Simulation summary

## VNi3Se4 [P-42m]
DFT-HSE06 results
remark: doubtful: it includes the strain energy of another functional's geometry
energy per atom referenced to the P-43m atomic arrangement: 112.3 meV per atom

## Co7Ni2 [P-31m]
HISS results
volume: 11.8 A^3/atom

## orthorhombic La₄AsPTe₂ [Pmm2], -3% (001) biaxial strain, out-of-plane dimension fixed
DFT-HSE06 results
electronic density of states near the Fermi level (within about 0.2 eV): 0.258 states/eV per atom
strain energy per atom: 29.40 meV per atom
average of the two in-plane principal stresses (tension taken as positive): -5.392 GPa

## orthorhombic Co₂Pd₂Cu₃ [Imm2]
HSEsol results
magnetization M: 0.71 μ_B/atom

## perovskite-type Mn₄C [Pm-3m]
SevenNet-l3i5 (machine-learned potential) results
ΔE_f: 0.04 eV/atom

## FeCo2Ni [I-4m2], -0.8% biaxial strain in the (001) plane
MEAM (force field) results
strain energy per atom: 1.259 meV per atom
average of the two in-plane principal stresses (tension taken as positive): -2.271 GPa

## hexagonal Ti₃Zr₃VBi₂ [P-62m]
PET-OMat-S (machine-learned potential) results
minimum optical phonon frequency ω_min at the Γ point (imaginary modes negative): 78.19 cm-1

## tetragonal ordered CoPdGe₀.₅Si₀.₅ [P4mm]
TM results
electronic density of states near the Fermi level (within about 0.2 eV): 0.743 states/eV per atom
spin polarization near the Fermi level: -69.47 %
maximum site-projected spin moment: 1.160 μB

## tetragonal manganese mononitride (MnN) [I4/mmm], +1% equibiaxial strain in (100)
PET-OMat-S (machine-learned potential) results
volume: 8.6 A^3/atom

## MnCo2Ge [Fm-3m], +2% biaxial strain in the (111) plane
HISS results
computed VBM–CBM gap: 0.00 eV
experimental value: unstrained MnCo2Ge (L21 Heusler, Fm-3m): band gap = 0 eV (metallic, no gap)

## cubic TaMo₂ [Fd-3m]
DFT-HSE06 results
electronic density of states near the Fermi level (within about 0.2 eV): 0.638 states/eV per atom

## orthorhombic MgZn₂SSe₂ [Imm2]
DFT-r2SCAN results
incompressibility: 63 GPa